Computed values

Within DFT (PBEsol), chromium(III) oxychloride (CrOCl) [Pmmn] is found to have a V/N of 16.4 Å^3/atom.
Measurements on ZnF2 (P42/mnm) find a volume of 11.56 Å³/atom (diffraction). Within r2SCAN meta-GGA, rutile zinc fluoride [P42/mnm] is found to have a V/N of 11.6 Å^3/atom.
Experiment gives K2O (Fm-3m) a volume of 22.22 Å³/atom (diffraction). Within vdW-DF2, antifluorite potassium oxide [Fm-3m] is found to have a V/N of 23.0 Å^3/atom.
Experiment gives ZnSb (Pbca) a volume of 24.41 Å³/atom (diffraction). orthorhombic zinc monoantimonide was studied in BLYP, where its V/N equals 27.5 Å^3/atom.